Simulation summary

| formula | space group | system | expt. | functional | theoretical band-gap energy [eV] |
|---|---|---|---|---|---|
| K2Pd3S4 | Fmmm | - | - | hybrid DFT (HSE06) | 2.02 |
| calcium metagermanate | R$\bar{3}$ | - | - | hybrid DFT (HSE06) | 5.82 |
| BaYScSn$_2$Se | Pmmn | no spin | - | r2SCAN+rVV10 | 0.00 |
| Tl$_2$Mg$_7$Hg$_7$Cd$_{16}$S$_{32}$ | P$\bar{4}$2m | - | - | HSEsol | 0.47 |
| PbY$_8$Ta$_3$O$_{21}$ | C2 | - | - | r2SCANh | 1.81 |
| Lu$_{15}$AgBi$_{16}$O$_{48}$ | P1 | - | - | r2SCANh | 2.62 |
| Li2CdSiS4 | I-42m | - | Li2CdSiS4 (Pmn21): band gap = 3.76 eV | hybrid DFT (HSE06) | 2.43 |
| PSeBr | P2$_1$/c | - | - | evGW0 | 3.29 |
| Ca$_4$Ge$_3$Si(BO$_3$)$_8$ | P$\bar{1}$ | - | - | hybrid DFT (HSE06) | 6.82 |
| LuRhO$_3$ | Pca2$_1$ | - | LuRhO3 (perovskite, Pnma): band gap = 2.2 eV (approximate) | DFT (r2SCAN) | 1.09 |
| KCa$_6$O$_6$(O$_2$) | P2$_1$/c | - | - | DFT (r2SCAN) | 0.00 |
| OsAsSe | P2$_1$/c | - | - | G0W0 with spin-orbit coupling | 1.30 |
| alpha-bismuth niobate | - | - | optical gap = 3.08 eV (at an unstated temperature, by diffuse reflectance, on a polycrystal) | hybrid DFT (HSE06) | 4.35 |
| HfSnO$_3$ | P2$_1$/c | - | - | hybrid DFT (HSE06) | 2.99 |
| K16Ti15OsS40 | P1 | - | - | r2SCANh | 1.50 |
| ZnAl6GeP8 | Cm | - | - | hybrid DFT (HSE06) | 1.36 |
| LaLuO3 | Cm | - | LaLuO3 (Pnma): optical gap = 5.6 eV (at an unstated temperature, on a single crystal) | hybrid DFT (HSE06) | 4.75 |
| Ag$_2$GeS$_3$ | Cc | - | Ag2GeS3 (Cmc21): optical gap = 2.04 eV (extrapolated as for an indirect gap, at an unstated temperature, by diffuse reflectance, on a polycrystalline sample) | hybrid DFT (HSE06) | 2.06 |
| TlCrGeSeS$_3$ | P$\bar{1}$ | - | - | hybrid DFT (HSE06) | 1.70 |
| SrI2 | P-3m1 | - | - | HSE06+D3 | 4.46 |
| KH$_2$S$_3$ | P1 | - | - | hybrid DFT (HSE06) | 3.18 |
| Ga$_5$IrSi$_3$O$_{15}$ | P2$_1$/m | - | - | hybrid DFT (HSE06) | 2.97 |
| Ba$_2$LaBO$_5$ | I4/mcm | - | - | hybrid DFT (HSE06) | 4.45 |
| CsMgP | P4/nmm | - | - | hybrid DFT (HSE06) | 2.05 |